First-principles data

According to r²SCAN, ReCo2Pd2 in I4/mmm, no. 139 has a largest atomic moment of 1.89 μB, a magnetisation of 0.00 T, a size of the spin polarisation at Fermi level of 0.0 % and a lead of parallel spins over the best other order of -52 meV per magnetic atom. At the r²SCAN level, TiVRuGa in F-43m, no. 216 shows a largest atomic moment of 1.98 μB, a magnetisation of 0.48 T, a size of the spin polarisation at Fermi level of 34 % and a lead of parallel spins over the best other order of 22 meV per magnetic atom. According to GGA-PBE, CaSc5Al2 in Amm2, no. 38 has a largest atomic moment of 0.11 μB, a magnetisation of 0.05 T, a size of the spin polarisation at Fermi level of 22 % and a lead of parallel spins over the best other order of 1 meV per magnetic atom. At the r²SCAN+rVV10 level, Fe2HfBr10 in C2/m, no. 12 shows a largest atomic moment of 3.91 μB, a magnetisation of 0.00 T and a lead of parallel spins over the best other order of -9 meV per magnetic atom. At the r²SCAN level, TlMnTe2 in P6_3/mmc, no. 194 shows a largest atomic moment of 4.17 μB, a magnetisation of 0.41 T, a size of the spin polarisation at Fermi level of 88 % and a lead of parallel spins over the best other order of 77.6 meV per magnetic atom. At the r²SCAN+U level, Ca5Mn4O10 in C2, no. 5 shows a largest atomic moment of 4.23 μB, a magnetisation of 0.00 T and a lead of parallel spins over the best other order of -22.7 meV per magnetic atom. According to r²SCAN+U, Mg2FeTaO6 in R3, no. 146 has a largest atomic moment of 3.95 μB, a magnetisation of 0.00 T and a lead of parallel spins over the best other order of -6 meV per magnetic atom. At the r²SCAN level, CsFeTaTe4 in I-4, no. 82 shows a largest atomic moment of 3.30 μB, a magnetisation of 0.00 T and a lead of parallel spins over the best other order of -13 meV per magnetic atom. At the r²SCAN level, LiMn2NSe in P4/mmm, no. 123 shows a largest atomic moment of 3.67 μB, a magnetisation of 0.00 T and a lead of parallel spins over the best other order of -370 meV per magnetic atom. At the r²SCAN level, Ba3Nb2Tc2O12 in P4/mmm, no. 123 shows a largest atomic moment of 1.46 μB, a magnetisation of 0.00 T and a lead of parallel spins over the best other order of -417 meV per magnetic atom. According to r²SCAN+rVV10, NaLiFe2Se4 in I-4, no. 82 has a largest atomic moment of 3.48 μB, a magnetisation of 0.00 T and a lead of parallel spins over the best other order of -457.5 meV per magnetic atom. At the r²SCAN level, UZrN2 in R-3m shows a largest atomic moment of 1.64 μB, a magnetisation of 0.46 T, a size of the spin polarisation at Fermi level of 11 % and a lead of parallel spins over the best other order of 13 meV per magnetic atom. At the r²SCAN+U level, Cs2TlNiF6 in R-3m, no. 166 shows a largest atomic moment of 1.70 μB, a magnetisation of 0.00 T and a lead of parallel spins over the best other order of -5 meV per magnetic atom. According to r²SCAN, Cs2PuF6 in P-3m1, no. 164 (remark: the magnetic order is undecided) has a largest atomic moment of 3.51 μB, a magnetisation of 0.25 T and a lead of parallel spins over the best other order of 0.0 meV per magnetic atom. According to r²SCAN, LuMn5Bi6 in P-3m1, no. 164 (remark: the magnetic order is undecided) has a largest atomic moment of 4.32 μB, a magnetisation of 0.73 T, a size of the spin polarisation at Fermi level of 41 % and a lead of parallel spins over the best other order of 3 meV per magnetic atom. At the r²SCAN level, GdCoB2 in Pnma shows a largest atomic moment of 6.98 μB, a magnetisation of 0.00 T and a lead of parallel spins over the best other order of -1 meV per magnetic atom. At the r²SCAN+U level, BaCoF5 in C2/m, no. 12 shows a largest atomic moment of 3.08 μB, a magnetisation of 0.00 T and a lead of parallel spins over the best other order of -55.1 meV per magnetic atom. According to r²SCAN+U, VO in C2/m, no. 12 has a largest atomic moment of 2.14 μB, a magnetisation of 0.00 T and a lead of parallel spins over the best other order of -480 meV per magnetic atom. According to r²SCAN, Ti8Pt3B6 in Cmmm, no. 65 has a largest atomic moment of 0.54 μB, a magnetisation of 0.00 T, a size of the spin polarisation at Fermi level of 0.0 % and a lead of parallel spins over the best other order of -8 meV per magnetic atom. According to r²SCAN+U, BaFeO3 in R-3m, no. 166 (remark: the magnetic order is undecided) has a largest atomic moment of 3.73 μB and a magnetisation of 0.00 T. In the lab, BaFeO3 (cubic perovskite, Pm-3m) shows a saturation moment per atom of 0.7 μB (powder, in a saturating field, magnetisation). At the GGA-PBE level, CrBSe3 in P6_3/m, no. 176 shows a largest atomic moment of 2.73 μB, a magnetisation of 0.00 T and a lead of parallel spins over the best other order of -30 meV per magnetic atom. According to r²SCAN+U, CsCuMnF6 in C2/c has a largest atomic moment of 3.26 μB, a magnetisation of 0.00 T and a lead of parallel spins over the best other order of -30 meV per magnetic atom. At the r²SCAN level, Fe2Ga2GeN5 in P1, no. 1 shows a largest atomic moment of 3.39 μB, a magnetisation of 0.00 T and a lead of parallel spins over the best other order of -200.4 meV per magnetic atom. At the r²SCAN level, Mn2Be3Si in R-3m, no. 166 shows a largest atomic moment of 2.75 μB, a magnetisation of 1.00 T, a size of the spin polarisation at Fermi level of 13 % and a lead of parallel spins over the best other order of 31 meV per magnetic atom. According to r²SCAN+U, Tl3NiF5 in Pmm2, no. 25 has a largest atomic moment of 1.73 μB, a magnetisation of 0.00 T and a lead of parallel spins over the best other order of -44 meV per magnetic atom. At the r²SCAN level, Cs3CuO3 in P-62m, no. 189 shows a largest atomic moment of 0.76 μB, a magnetisation of 0.00 T and a lead of parallel spins over the best other order of -2 meV per magnetic atom. At the r²SCAN level, Ni2PdO3 in P-3m1 shows a largest atomic moment of 1.51 μB and a magnetisation of 0.00 T. At the r²SCAN level, NaCo2O4 in Fd-3m, no. 227 shows a largest atomic moment of 0.36 μB, a magnetisation of 0.17 T, a size of the spin polarisation at Fermi level of 100 % and a lead of parallel spins over the best other order of 12 meV per magnetic atom. Measurements on Na0.5CoO2 (alloy, Pmmn) find an ordered moment of 0.34 μB (for Co, Co1 site (larger moment), low temperature, neutron diffraction). According to r²SCAN+U, FeAsO4 in F-43m, no. 216 has a largest atomic moment of 3.83 μB, a magnetisation of 0.00 T and a lead of parallel spins over the best other order of -33 meV per magnetic atom. In the lab, FeAsO4 (P21/c) shows an ordered moment of 4.01 μB (for Fe, 4.2 K, time-of-flight neutron powder diffraction). At the GGA-PBE level, Fe2InSn3 in Fmm2, no. 42 shows a largest atomic moment of 2.00 μB, a magnetisation of 0.00 T, a size of the spin polarisation at Fermi level of 0.0 % and a lead of parallel spins over the best other order of -29 meV per magnetic atom. According to r²SCAN+U+rVV10, Cs2CrCl4F2 in C2/m (remark: the magnetic order is undecided) has a largest atomic moment of 1.66 μB, a magnetisation of 0.00 T and a lead of parallel spins over the best other order of -1 meV per magnetic atom. At the r²SCAN+U level, NaLaVO4 in P4/nmm, no. 129 shows a largest atomic moment of 0.69 μB, a magnetisation of 0.00 T and a lead of parallel spins over the best other order of -54 meV per magnetic atom.